Formula	Symmetry	Case	Method	Remark	Result	expt.
Cd4HgSe2Te3	R3m	(010) surface, 6.7 Å film	r2SCAN+D3(BJ)	-	VBM depth below vacuum 5.53 eV	-
PtPdTe3S	P3m1, #156	atomically thin sheet, number of layers: 1	r2SCAN+D3(BJ)	-	average nearest-neighbor distance 2.615 Å; out-of-plane distance between the outermost atoms 7.915 Å; lattice parameter a 3.920 Å	-
RbAlSbH(11-20)	R3m, #160	8.7 Å thick film	DFT-r2SCAN	-	surface energy γ 0.39 J/m²	-
Cs2MgCl4	I4/mmm, #139	-	MS-PBEl	-	V/N 33.8 Å³/atom	Cs2MgCl4 (Pnma): volume = 34.72 Å³/atom (diffraction)
InGeTe3	P2_1/m, #11	-	DFT-r2SCAN	-	V/N 31.9 Å³/atom	-
CoPdNi3(11-20)	R3m, #160	7.6 Å thick film	DFT (LDA)	doubtful: it includes the strain energy of another functional's geometry	surface energy γ 2.73 J/m²	-
CaCuZnAl	R3m, #160	-	DFT-PBEsol	-	C13 22.33 GPa; C33 72.15 GPa; C44 21.86 GPa; Poisson's ratio νH in the Hill approximation 0.246; aggregate compressional wave velocity VP 4.999 km/s; polycrystalline transverse sound velocity 2.901 km/s	-
Y8CTe3S3	R-3m, #166	H_i^0 defect, supercell size: 30 atoms, reference: pure elements	r2SCAN+SOC	doubtful: it includes the strain energy of another functional's geometry	energy of formation -0.70 eV	-
Bi2In3SbTe9	-	V_Bi^0 defect in a sheet, 30-atom supercell	r2SCAN+rVV10+SOC	doubtful	work function φ 4.81 eV	-
Ag4Zn5Al(110)	P4/mmm, #123	5.9 Å thick film	PET-MAD-S 1.6 (machine-learned potential)	-	surface energy γ 1.04 J/m²	-
Sc3AgIn2(10-10)	P-3m1, #164	4.3 Å thick film	DFT (LDA)	doubtful: it includes the strain energy of another functional's geometry	surface energy γ 1.50 J/m²	-
TaW2MoN4	P-6m2	-	PET-OMat-S (machine-learned potential)	-	V/N 10.4 Å³/atom	-
UV2O6	P-31m, #162	Fe_V defect, 1 out of 6	DFT-PBEsol	doubtful	electronic density of states near the Fermi level (within about 0.4 eV) 0.848 states/eV per atom; near-EF spin polarization 54.73 %	-
Sr3Ca3As4P2	P-62m, #189	P_As^0 defect, supercell size: 36 atoms, reference: pure elements	rSCAN	doubtful: it includes the strain energy of another functional's geometry	energy of formation 0.06 eV	-
TaW3	Immm, #71	-	EAM (force field)	-	bulk modulus B0 274 GPa	-
Pt6AuIn	P4/mmm, #123	Ag_Pt defect (next to 4 Au and 8 Pt), 1 out of 24	DFT-r2SCAN	-	lattice parameter a 4.004 Å; c 8.033 Å; average distance from the impurity site to the 12 nearest atoms 2.846 Å; volume change per atom 0.393 %	-
Mn2PdAu3	Cmmm	neutral Mn vacancy, 36-atom cell	r2SCAN+rVV10	-	electronic density of states near the Fermi level (within about 0.4 eV) 0.358 states/eV per atom; near-EF spin polarization -1.34 %; cell spin magnetic moment 4.564 Bohr magnetons; maximum spin magnetic moment on a single atom 4.413 Bohr magnetons	-
Mg14CrGa	P-6m2, #187	V_Mg^0 defect (next to 12 Mg), 32-atom supercell	DFT-HSE06	-	electronic density of states near the Fermi level (within about 0.4 eV) 0.325 states/eV per atom; near-EF spin polarization -6.19 %; cell spin magnetic moment 8.714 Bohr magnetons; maximum spin magnetic moment on a single atom 4.343 Bohr magnetons	-
rammelsbergite (NiAs2)	-	(100) slab, 4.7 Å thick film	DFT-PBEsol	-	work function φ 4.84 eV	-
La3Rh4Ga2	C2/m, #12	V_Rh^0 defect (next to 3 Ga, 4 La and 3 Rh), supercell size: 27 atoms, reference: pure elements	DFT-PBEsol	-	energy of formation 1.22 eV	-
VSn3S8	R-3m, #166	-	OFR2	-	electronic density of states near the Fermi level (within about 0.4 eV) 0.383 states/eV per atom; near-EF spin polarization 63.43 %; maximum spin magnetic moment on a single atom 0.971 Bohr magnetons	-
Pt3Au2Cu4	C2/m	(100) surface, 16.0 Å film	PET-MAD-S 1.6 (machine-learned potential)	-	surface energy γ 1.69 J/m²	-
ZnVO3(010)	Cmcm, #63	10.2 Å thick film	DFT-HSE06	-	surface energy γ 0.72 J/m²	-
MgZr2Ti	P4/mmm, #123	H_i^0 defect, supercell size: 36 atoms, reference: pure elements	r2SCAN+D3(BJ)	doubtful: it includes the strain energy of another functional's geometry	energy of formation -0.87 eV	-